First-principles data

Ni4VO4(PO4)F2 (P21/c) (temperature: 300) was studied in Boltzmann equation in r²SCAN+U, where its mean relative phonon linewidth at 300 K (r2SCAN+U) equals 2.3 % and its relative coherence contribution to the lattice thermal conductivity at 300 K (r2SCAN+U) equals 25 %.

Within r2SCAN meta-GGA, Al3Cu12Si4 (No. 220) is found to have a bulk modulus of 146 GPa.

Within Boltzmann equation in the hybrid HSE06, CuCsO (No. 139) (temperature: 300) is found to have an average lattice thermal conductivity at 300 K (HSE06) of 0.87 W/(m·K), a lattice contribution to the thermal conductivity at 300 K, minimized over direction (Boltzmann equation, HSE06 hybrid functional) of 0.86 W/(m·K), a κL,max/κL,min at 300 K (HSE06, BTE) of 1.02, an average fractional linewidth Γ/ω at T = 300 K from the HSE06 phonon BTE of 4.55 % and a proportion of lattice thermal conductivity due to interband phonon tunnelling at 300 K (Boltzmann transport, HSE06) of 17.26 %.

Within r²SCAN+U, CoAlB2O6 (No. 148) (temperature: 300, grain: 20) is found to have a r²SCAN+U Boltzmann transport lattice thermal conductivity κ_lat along [001] at 300 K of 40.93 W/(m·K).

Ra2BaCoO4(O2) (C2/c) was studied in r²SCAN+U, where its heat of formation equals -2.1 eV atom⁻¹.

Y4SbTe3 (No. 164) was studied in r2SCAN meta-GGA, where its root-mean-square Fermi speed ⟨v_F²⟩^(1/2) equals 4.77 10⁵ m/s, its ħω_p,a equals 3.26 eV, its ωp,b equals 3.26 eV and its intraband plasma frequency for c-axis polarisation equals 2.02 eV.

Measurements on BiB3O6 (C2) find a bulk modulus of 38 GPa (high-pressure powder XRD). Within r2SCAN meta-GGA, δ-BiB3O6 is found to have a bulk modulus of 148 GPa.

MnCo3 (P4/mmm) was studied in r2SCAN meta-GGA, where its atomic volume equals 12 A^3/atom.

Mo3Sb4AsTe2 (I4/mmm) (wavelength: 2000) was studied in HSE06 hybrid DFT, where its n(2000 nm, HSE06) equals 4.44 and its birefringence Δn (λ = 2000 nm, HSE06 bands) equals 0.021.

Within r²SCAN+rVV10, SnGaKSi4P2 (No. 156) is found to have a heat of formation of -0.2 eV atom⁻¹.

ZnCN2 (No. 36) was studied in r2SCAN meta-GGA, where its bulk modulus equals 83 GPa.

Bi3Au3Sr4Ba2 (No. 139) was studied in HSE06 hybrid DFT, where its theoretical energy band gap equals 0.6 eV.

Within r2SCAN meta-GGA, Be3Ru (No. 51) is found to have a theoretical smallest direct band-gap energy Eg,dir of 0.34 eV and a theoretical electronic band gap Eg with SOC included of 0.13 eV.

Within r2SCAN meta-GGA, LiAl3 (R-3m) (spin-orbit: if heavy) is found to have an Allen-Dynes logarithmic average frequency ωln (r2SCAN, any SOC correction included) of 23.5 meV, an intrinsic London penetration depth from r²SCAN, with any correction for spin-orbit coupling of 26 nm, a clean-limit coherence length (r2SCAN, with any SOC correction) of 590 nm, a relative spread of the superconducting gap over the Fermi surface (r2SCAN, with any SOC correction) of 50 % and a λep⟨(ħω)²⟩ in r²SCAN, including any correction for spin–orbit coupling of 397 meV².

ilmenite-type VCuO3 (No. 148) was studied in r²SCAN+U, where its shear modulus μ equals 31 GPa and its elastic modulus equals 86 GPa.

Within r²SCAN+rVV10, Cu2CdGeTeSe3 (Cm) is found to have a magnetic moment of 0.0 μB per atom.

LuTaC2 (R-3m) was studied in r2SCAN meta-GGA, where its transport spin polarization (negative if minority spins dominate) equals 0.00 %, its minimum plasma frequency over all directions equals 3.53 eV, its ħω_p (largest principal component) equals 3.64 eV, its electron mean free path–resistivity product λρ_0 equals 27.3 10⁻¹⁶ Ω m², its resistivity–mean free path product along the most favorable axis equals 25.4 10⁻¹⁶ Ω m² and its highest ρλ among the transport axes equals 28.3 10⁻¹⁶ Ω m².

Within ensemble Monte Carlo (on r²SCAN's valleys corrected by HSE06, with an input set by hand), Cd3Li2GeTe3Se2S (No. 1) (bands: hse06, direction: fastest, kelvin: 300, field: 100, length: 50, deformation: 0.5) (remark: with an input chosen by hand) is found to have an electron ⟨v⟩ over the first 50 nm travelled at F = 100 kV/cm of 1.46 10⁷ cm/s and an electron mobility parallel to the electric field (Monte Carlo) of 210 cm²/Vs.

When FeF2 (P42/mnm) is measured, the ordered moment is 4 μB (for Fe, 23 K). When FeF2 (amorphous) is measured, the saturation moment per atom is 1.3 μB (film, approximate; saturated at high field, below 21 K, magnetization). Within r2SCAN meta-GGA, FeF2 (Pa-3) (remark: the magnetic order is undecided) is found to have a site magnetic moment (max.) of 3.41 Bohr magnetons and a μ_0M_s of 0.00 T.

CoFeCaB6 (No. 44) was studied in r2SCAN meta-GGA, where its bulk modulus equals 207 GPa.

Within derived from Eliashberg theory (on r²SCAN's linear response, with PBEsol's spin-orbit correction), BiNb9 (No. 123) (spin-orbit: if heavy) is found to have a clean-limit depairing current density of 87 MA/cm².

Zr2Sc3N5 (No. 12) (spin-orbit: if heavy) was studied in r2SCAN meta-GGA, where its ρ(300 K) for 8 nm × 8 nm wire (r2SCAN, SOC-corrected where applicable) equals 21.4 μΩ cm.

Within HSE06 hybrid DFT, SnGeTeSe (No. 11) is found to have a theoretical smallest direct band-gap energy Eg,dir of 0.85 eV.

WAuCuTe4 (No. 40) was studied in strained cells' stresses (r²SCAN), where its longitudinal elastic modulus (AMSET input) equals 36 GPa.

Within r²SCAN+rVV10, ordered Sb2Se1.5S1.5 (No. 11) is found to have a shear modulus μ of 14 GPa and an elastic modulus of 36 GPa.

Within r2SCAN meta-GGA, RbLuYSbO6 (C2) is found to have a heat of formation of -2.8 eV atom⁻¹.

As measured, TaRbO3 (Pm-3m) has a static permittivity of 1500 (300 K, LCR meter). Within r2SCAN meta-GGA, TaRbO3 (No. 227) is found to have a static dielectric constant ε0 of 85.

The (01-14) surface of Cs2TiSnW2O16As2 (No. 143) was studied in r2SCAN meta-GGA, where its surface energy per unit area equals 0.4 J/m².

The (01-18) surface of Th2Al3La2Si3O5 (No. 166) was studied in r2SCAN meta-GGA, where its surface energy per unit area equals 1.0 J/m².

Co2Si3P (No. 115) (spin-orbit: if heavy) was studied in r2SCAN meta-GGA, where its electrical resistivity due to phonon scattering at 300 K in the direction of highest conductivity (r²SCAN plus any spin-orbit coupling correction) equals 13.82 μΩ cm, its resistivity along the most resistive direction divided by that along the least resistive (r²SCAN, any spin-orbit correction included) equals 1.10, its phonon-limited resistivity at 77 K from the Ziman formula (r2SCAN, including any spin-orbit correction) equals 1.54 μΩ cm, its temperature coefficient of the phonon-limited resistivity at 300 K (r2SCAN, with any spin-orbit correction) equals 0.404 % per K, its Drude relaxation time at 300 K (r2SCAN, with any spin-orbit correction) equals 12.5 fs and its r2SCAN plasma energy including any spin-orbit correction equals 5.24 eV.

In the lab, Al2MgO4 (Fd-3m) shows a thermal conductivity of 0.15 W/(cm K), or 15 W/(m K) (spinel, single crystal, 298 K). Al2MgO4 spinel (No. 227) (temperature: 300) was studied in Boltzmann equation in r²SCAN, where its isotropic average of the lattice thermal conductivity tensor at 300 K (Boltzmann transport, r2SCAN meta-GGA) equals 35.69 W/(m·K), its lattice contribution to the thermal conductivity along the least conducting axis at 300 K, calculated by solving the BTE with the r²SCAN functional equals 35.69 W/(m·K), its r2SCAN Boltzmann-transport lattice thermal conductivity anisotropy (highest/lowest direction) at 300 K equals 1.00, its average phonon linewidth-to-frequency ratio at 300 K from the Boltzmann transport equation with r2SCAN equals 0.77 % and its coherence fraction κC/(κP + κC) at 300 K from r2SCAN BTE calculations equals 3.40 %.

Within Meep, on r²SCAN+rVV10, Al5Se8 (F-43m) is found to have a dense L/S contrast of the mask of 96.8 % and a mask-induced best-focus difference between two pitches of 5.1 nm.